Al3AsSb2 (space group P3m1), +3% uniaxial strain along [0001]
functional: WC
remark: doubtful: the gap is so narrow that the bands may be inverted
directionally averaged hole effective mass (harmonic mean): 0.156 m_0

cubic perovskite potassium tantalate, -3.6% biaxial strain parallel to (001)
functional: WC
remark: doubtful
directionally averaged hole effective mass (harmonic mean): 1.407 m_0

3C-silicon carbide
functional: DFT-PBEsol
directionally averaged hole effective mass (harmonic mean): 0.492 m_0
Voigt–Reuss–Hill shear modulus: 187.2 GPa
Hill Young's modulus EH: 438.4 GPa
C11: 390.3 GPa
C12: 137.8 GPa
experiment: hole mass 0.45 m_e (3C), shear modulus 192 GPa (zinc blende (3C, beta), quoted earlier experiment), Young's modulus 440 GPa (polycrystal, CVD, over 99.99% dense), C11 390 GPa (cubic), C12 142 GPa (β, single crystal, 298 K)

antifluorite sodium selenide (space group Fm-3m, cubic), pressurized to 0.5 GPa
functional: vdW-DF
remark: doubtful
directionally averaged hole effective mass (harmonic mean): 0.843 m_0

YGaN2 (space group P-4m2, tetragonal), ε_biax = -3% in the (001) plane, all other strains zero
functional: DFT-PBE
directionally averaged hole effective mass (harmonic mean): 1.318 m_0
E_strain: 24.84 meV per atom
mean biaxial stress (tension positive): -9.214 GPa

CdZn2SeTe2 (space group I-4m2, tetragonal)
functional: rSCAN
directionally averaged hole effective mass (harmonic mean): 0.228 m_0

zinc-blende ZnO, -2% biaxial strain parallel to (001)
functional: DFT-PBE
directionally averaged hole effective mass (harmonic mean): 0.398 m_0
experiment: unstrained ZnO (P63mc): hole mass 0.59 m_e (overall value)

rhombohedral barium titanate, under uniaxial strain of +3% in the [0001] direction
functional: DFT-r2SCAN
remark: doubtful
directionally averaged hole effective mass (harmonic mean): 1.265 m_0

wurtzite cadmium selenide (space group P63mc, hexagonal), pressurized to 1 GPa
functional: GLLB-SC
directionally averaged hole effective mass (harmonic mean): 0.263 m_0
experiment: CdSe (P63mc) at ambient pressure: hole mass 0.6 m_e (density-of-states)

GaAl2BN4 (space group I-42m), +1.6% biaxial strain in the (100) plane
functional: DFT (LDA)
directionally averaged hole effective mass (harmonic mean): 0.603 m_0

ScAl2GaN4 (space group R-3m, rhombohedral)
functional: DFT-PBEsol
directionally averaged hole effective mass (harmonic mean): 0.690 m_0

HfSiC2 (space group P3m1), +1.6% biaxial strain in the (0001) plane
functional: DFT-PBEsol
remark: doubtful
directionally averaged hole effective mass (harmonic mean): 0.972 m_0

InBN2 (space group P-4m2, tetragonal)
functional: DFT-PBE
directionally averaged hole effective mass (harmonic mean): 0.281 m_0
Voigt–Reuss–Hill shear modulus: 110.0 GPa
Hill Young's modulus EH: 280.1 GPa
C11: 375.3 GPa
C12: 69.84 GPa

2H-zinc selenide, pressurized to 0.5 GPa
functional: mBJ
directionally averaged hole effective mass (harmonic mean): 0.443 m_0
experiment: ZnSe (zincblende, F-43m) at ambient pressure: hole mass 0.6 m_e

α-germanium telluride (space group R3m, rhombohedral), -1% biaxial strain parallel to (0001)
functional: DFT-r2SCAN
directionally averaged hole effective mass (harmonic mean): 0.186 m_0
E_strain: 1.665 meV per atom
mean biaxial stress (tension positive): -0.934 GPa
experiment: GeTe (R3m): hole mass 0.3 m_e (2e+20 carriers per cm³, density-of-states)

zinc-blende GaP (space group F-43m), -0.8% biaxial strain in the (001) plane
functional: DFT-PBEsol
directionally averaged hole effective mass (harmonic mean): 0.209 m_0
Voigt–Reuss–Hill shear modulus: 53.37 GPa
Hill Young's modulus EH: 133.4 GPa
E_strain: 1.288 meV per atom
mean biaxial stress (tension positive): -1.205 GPa
experiment: unstrained GaP (F-43m): hole mass 0.67 m_e (300 K), Young's modulus 140 GPa; unstrained GaP (zincblende, F-43m): shear modulus 58 GPa (isotropic polycrystal average)

diamond (carbon), +1.6% biaxial strain parallel to (001)
functional: DFT-PBE
directionally averaged hole effective mass (harmonic mean): 0.336 m_0
E_strain: 10.11 meV per atom
mean biaxial stress (tension positive): 17.25 GPa
experiment: C (diamond, Fd-3m): hole mass 1.1 m_e (single crystal, 1e+16 carriers per cm³, 300 K, type IIb, p-type, optical)

CaZn2As2 (space group P-3m1)
functional: DFT-PBEsol
directionally averaged hole effective mass (harmonic mean): 0.142 m_0

CaMg2Bi2 (space group P-3m1)
functional: DFT-PBEsol
directionally averaged hole effective mass (harmonic mean): 0.092 m_0
Voigt–Reuss–Hill shear modulus: 24.00 GPa
Hill Young's modulus EH: 59.56 GPa
C11: 72.72 GPa
C12: 26.33 GPa
experiment: hole mass 0.46 m_e (single crystal, density-of-states mass from room-temperature Seebeck and Hall data)

K3LiI4 (space group Pm-3m, cubic)
functional: PBE+D3(BJ)
directionally averaged hole effective mass (harmonic mean): 0.921 m_0
Voigt–Reuss–Hill shear modulus: 7.72 GPa
Hill Young's modulus EH: 19.65 GPa
frequency of the highest optical mode at Γ in the computed cell: 138.4 cm^-1
isotropic Poisson ratio (VRH): 0.272
longitudinal acoustic velocity (polycrystalline average): 2.730 km s⁻¹

fluorite cadmium fluoride (space group Fm-3m, cubic)
functional: GLLB-SC
directionally averaged hole effective mass (harmonic mean): 1.042 m_0

zinc-blende aluminum arsenide, -0.8% biaxial strain parallel to (111)
functional: PBE+D3
directionally averaged hole effective mass (harmonic mean): 0.237 m_0
E_strain: 1.503 meV per atom
mean biaxial stress (tension positive): -1.296 GPa

GaAl2P2As (space group I-4m2, tetragonal)
functional: revPBE
directionally averaged hole effective mass (harmonic mean): 0.272 m_0

elpasolite Cs2NaYBr6 (space group Fm-3m)
functional: TASK
remark: doubtful
directionally averaged hole effective mass (harmonic mean): 1.605 m_0

GaAl2P2Sb (space group I-4m2, tetragonal)
functional: DFT-PBEsol
remark: doubtful
directionally averaged hole effective mass (harmonic mean): 0.224 m_0

rock-salt magnesium selenide
functional: WC
directionally averaged hole effective mass (harmonic mean): 0.345 m_0

magnesium cyanamide (space group R-3m, rhombohedral)
functional: DFT-PBEsol
directionally averaged hole effective mass (harmonic mean): 1.176 m_0
Voigt–Reuss–Hill shear modulus: 25.62 GPa
Hill Young's modulus EH: 70.95 GPa
C11: 147.4 GPa
C12: 45.21 GPa

hexagonal La2O2S (space group P-3m1)
functional: LAK
directionally averaged hole effective mass (harmonic mean): 1.725 m_0

lead titanate (space group P4mm, tetragonal), pressurized to 4 GPa
functional: DFT-PBEsol
directionally averaged hole effective mass (harmonic mean): 0.433 m_0
Voigt–Reuss–Hill shear modulus: 70.85 GPa
Hill Young's modulus EH: 182.7 GPa
C11: 308.6 GPa
C12: 126.8 GPa
experiment: PbTiO3 (P4mm) at ambient pressure: Young's modulus 81 GPa (298 K), C12 101 GPa (Brillouin scattering); PbTiO3 (tetragonal, P4mm) at ambient pressure: C11 237 GPa

LiBGeS4 (space group I-4, tetragonal)
functional: DFT (LDA)
directionally averaged hole effective mass (harmonic mean): 1.234 m_0

B3P2Sb (space group I-4m2, tetragonal)
functional: PW91+SOC
directionally averaged hole effective mass (harmonic mean): 0.272 m_0

B1 magnesium oxide
functional: DFT-PBEsol
directionally averaged hole effective mass (harmonic mean): 0.840 m_0